DFT results

formula & space group & system & experiment & method & volume [Å^3/atom] \\
\hline
InGa2P2As & Cm & - & - & r²SCAN & 23 \\
Co3Pt2Mn2 & I4/mmm & - & - & GGA-PBE & 12 \\
Nb & Im-3m & - & volume 18.56 Å³/atom (diffraction) & GGA-PBEsol & 17 \\
MnO & R$\bar{3}$m & (0001) plane strained biaxially by -1.5% & unstrained MnO (Fm-3m): volume 10.97 Å³/atom (diffraction) & rigid-ion Morse (force field) & 11 \\
Ge$_{3}$SiO$_{8}$ & C2/m & under uniaxial strain of -0.8% in the [001] direction & - & PET-OMAD-S+D3(BJ) (machine-learned potential) & 9 \\
trigonal Te & P3$_{1}$21 & under uniaxial strain of +0.75% in the [11$\bar{2}$0] direction & unstrained Te (P3121): volume 33.99 Å³/atom (diffraction) & LDA & 32 \\
CoNi2Si6 & I4/mmm & +0.5% biaxial strain in the (110) plane & - & SevenNet-l3i5 (machine-learned potential) & 13 \\
CoCu$_{3}$Al$_{5}$ & P2/m & 6 GPa & - & EAM (force field) & 16 \\
ZnIn$_{4}$GeN$_{6}$ & Cm & - & - & SevenNet-0 (machine-learned potential) & 15 \\
GeSi$_{3}$C$_{3}$Sn & Pm & - & - & r²SCAN & 14 \\
SiSn & P63mc & - & - & WC & 27 \\
delta-MoN & P6$_{3}$mc & under uniaxial strain of +2.25% in the [0001] direction & unstrained MoN (P63mc): volume 10.01 Å³/atom (diffraction) & PET-MAD-S 1.6 (machine-learned potential) & 10 \\
VSn$_{3}$S$_{4}$Se$_{4}$ & P$\bar{3}$m1 & - & - & PBE+D3(BJ) & 22 \\
NaMgP & P63mc & +0.75% biaxial strain in the (0001) plane & - & PET-MAD-S 1.6 (machine-learned potential) & 25 \\
PNbS4 & I-4 & +1% biaxial strain in the (001) plane & - & GGA-PBEsol & 25 \\
Ba$_{2}$HfPbO$_{6}$ & P4/mmm & under uniaxial strain of -1.2% in the [001] direction & - & GGA-PBE & 15 \\